{"compound": "Ruddlesden-Popper TiSr2O4", "measured": "formation enthalpy -3.3868 eV/atom (298 K)", "method": "vdW-DF3-opt2", "formation energy [eV per atom]": -3.3}
{"compound": "Ca5Si7", "space_group": "P-62m, #189", "method": "vdW-DF-cx", "density [g/cm³]": 2.50, "energy above competing phases [meV/atom]": 26, "states at Fermi level [per eV per atom]": 0.29}
{"compound": "Nb5Ga3", "space_group": "I4/mcm", "measured": "volume 16.78 Å³/atom (diffraction)", "method": "revTPSS", "volume [Å³ per atom]": 17}
{"compound": "BiCuSr", "space_group": "P6_3/mmc, #194", "method": "r2SCAN", "volume [Å³ per atom]": 28}
{"compound": "CaTi2O5", "space_group": "Pmmn", "method": "HSE06", "net magnetic moment [μB per atom]": 0.0}
{"compound": "Ru2NdB2", "space_group": "Fddd, #70", "method": "r2SCAN", "spread of the superconducting gap over the Fermi surface in r2SCAN, with any correction for spin-orbit coupling [%]": 82, "London penetration depth without defects in r2SCAN, with any correction for spin-orbit coupling [nm]": 84, "coherence length without defects in r2SCAN, with any correction for spin-orbit coupling [nm]": 315, "product of λ and the phonons' mean square energy in r2SCAN, with any correction for spin-orbit coupling [meV²]": 508, "logarithmic mean energy of the phonons that couple [meV]": 19.5}
{"compound": "α-Hf2O9P2", "space_group": "C2/m, #12", "method": "r2SCAN+rVV10", "volume [Å³ per atom]": 13}
{"compound": "BeMgSi2P4", "space_group": "I-4, #82", "system": "temperature: 600, carriers: electrons, doping: 19", "method": "r2SCAN's bands with HSE06's correction to the gap (with spin-orbit coupling)", "calculated band gap with spin-orbit coupling [eV]": 1.96}
{"compound": "ScPtBi", "space_group": "F-43m", "system": "(331) surface", "method": "r2SCAN", "surface energy [J/m²]": 1.3}
{"compound": "Sr2CaWO6", "space_group": "P21/c", "method": "r2SCAN+rVV10", "net magnetic moment [μB per atom]": 0.0}
{"compound": "BiLaTe(101) slab", "space_group": "Pnma, #62", "method": "r2SCAN+rVV10", "surface energy [J/m²]": 0.8}
{"compound": "ordered Mg0.25Cd0.25Zn0.5S", "space_group": "I-42m, #121", "method": "r2SCAN+rVV10", "lattice thermal conductivity along a at 300 K by the Boltzmann equation in r2SCAN [W/(m K)]": 11.28, "lattice thermal conductivity along b at 300 K by the Boltzmann equation in r2SCAN [W/(m K)]": 11.28, "lattice thermal conductivity along c at 300 K by the Boltzmann equation in r2SCAN [W/(m K)]": 9.64, "free path beyond which half of the heat is carried at 300 K by the Boltzmann equation in r2SCAN [nm]": 193.3, "mean lattice thermal conductivity with one isotope of each element at 300 K by the Boltzmann equation in r2SCAN [W/(m K)]": 11.19, "share of the heat-carrying phonons' scattering that is by four-phonon collisions at 300 K by the Boltzmann equation in r2SCAN [%]": 14.9}
{"compound": "Ti3GeC", "space_group": "Cmcm", "system": "(011) surface", "method": "r2SCAN", "surface energy [J/m²]": 2.2}
{"compound": "In2Sc4O", "space_group": "I4/mmm, #139", "method": "Boltzmann equation in r2SCAN", "share of the lattice thermal conductivity that is tunnelling between modes at 300 K by the Boltzmann equation in r2SCAN [%]": 2.08, "mean width of the phonons, as a share of their frequency, at 300 K by the Boltzmann equation in r2SCAN [%]": 1.67}
{"compound": "AgYO2", "space_group": "P6_3/mmc, #194", "method": "r2SCAN", "lattice thermal conductivity in its best direction at 300 K by the Boltzmann equation in r2SCAN [W/(m K)]": 26.52}
{"compound": "CrLi4SbO6", "space_group": "C2, #5", "method": "r2SCAN+U", "bulk modulus [GPa]": 110}